At the r2SCAN+rVV10 level, triclinic C₁₃H₁₀BrF₃N₂O₂ (space group P-1) shows an average volume per atom of 10.3 Å^3/atom.
According to r²SCAN, terlinguaite (Hg₂OCl) has an average volume per atom of 20.8 Å^3/atom. In the lab, it shows a volume of 20.11 Å³/atom (diffraction).
At the r²SCAN level, BaCa2(AsO4)2 (space group R-3) shows an average Ba Bader charge of 1.64 e, an average Ca Bader charge of 1.65 e, an average As Bader charge of 2.78 e and an average O Bader charge of -1.31 e.
At the r2SCAN+rVV10 shifted to the HSE06 gap level, trigonal Fr₂PoO₃ (space group P-3) shows an E_onset (direct absorption, α = 1/μm) of 4.55 eV, a calculated optical absorption onset relative to Eg of 0.18 eV, an E_onset (direct absorption, α = 10/μm) of 4.76 eV, an α_direct at λ = 589 nm of 0.00 per μm and a limiting efficiency of a 0.5-micrometre-thick solar cell based on the direct absorption spectrum of 0.0 %.